* ScMg3 (Pm-3m): AM05 density of states N(E) averaged over approximately E_F ± 0.2 eV 0.903 states/eV per atom, Hill-averaged shear modulus G_H 17.06 GPa, modulus of elasticity (Hill average) 45.44 GPa, second-order elastic constant C11 48.29 GPa, second-order elastic constant C12 43.46 GPa, second-order elastic constant C44 45.93 GPa
* ordered Mg0.2Zn0.8O (C2/m), +2.25% uniaxial deformation along [001], cell otherwise fixed: DFT (r2SCAN) electron effective mass 0.24 m_e
* Ba3HfSn2O9 (Cmmm): DFT-PBE enthalpy of formation -2.59 eV atom⁻¹
* Ba2TiPbO6 (Fm-3m), (001)-plane biaxial strain: -3.6%, cell clamped out of plane: DFT-PBEsol mean nearest-neighbour (NN) spacing 2.113 Å, minimum first-shell distance around O 1.898 Å, largest O–ligand distance in the first coordination shell 2.162 Å
* ordered MgS0.5Se0.375Te0.125 (P3m1), +1.5% equibiaxial strain in (0001): DFT-PBE atomic volume 26.2 A^3/atom
* WTaTe4, sheet, in-plane strain: +1.5%, biaxial: DFT-PBEsol density of states N(E) averaged over approximately E_F ± 0.2 eV 0.375 states/eV per atom
* chalcopyrite copper gallium selenide: PBE+D3(BJ) atomic volume 21.8 A^3/atom [expt.: volume = 21.76 Å³/atom (293 K, diffraction)]
* m-zirconium oxide, +1.5% uniaxial deformation along [010], cell otherwise fixed: DFT-PBEsol elastic strain energy 3.156 meV atom⁻¹, σ (uniaxial, tension positive) 5.722 GPa
* nickel (I4/mmm): TPSS maximum local spin moment 0.003 μB [expt.: Ni (fcc, Fm-3m): ordered moment = 0.6 μB (for Ni, 0 K, neutron diffraction)]
* ordered Zn0.5Hg0.5Se0.5Te0.5 (Pmm2), -1% equibiaxial strain in (100): SevenNet-0 (machine-learned potential) elastic strain energy 1.199 meV atom⁻¹, mean in-plane stress σ_∥ (positive = tensile) -0.634 GPa
* Li2Mg3As2Te (P4/mmm), lattice fixed to that of Li2Mg3As2Se: DFT (LDA) density of states N(E) averaged over approximately E_F ± 0.2 eV 0.259 states/eV per atom
* ZrTiSeS3O2, sheet, in-plane strain: +2%, biaxial: DFT-PBEsol directionally averaged hole effective mass (harmonic mean) 0.344 m_e, elastic strain energy 5.874 meV atom⁻¹, avg. in-plane σ_2D (tension > 0) 2.384 N/m
* K4ZnCSe (R3m): DFT-PBE lattice constant a 5.535 Å, c-axis length 25.39 Å, ρ 2.312 g/cm3, mean nearest-neighbour (NN) spacing 2.700 Å, minimum first-shell distance around K 2.828 Å, largest K–ligand distance in the first coordination shell 4.096 Å
* Cu2WS4, sheet, +2% uniaxial strain in its plane, at right angles to a shortest lattice vector: DFT-PBEsol EA 4.15 eV
* Ca3Zn6As3BiP2 (P31m), -1.6% uniaxial strain along [11-20]: PET-OMAD-S+D3(BJ) (machine-learned potential) elastic strain energy 1.682 meV atom⁻¹, σ (uniaxial, tension positive) -1.703 GPa
* HfOs2 (P63/mmc): PBE+rVV10L density of states N(E) averaged over approximately E_F ± 0.4 eV 0.874 states/eV per atom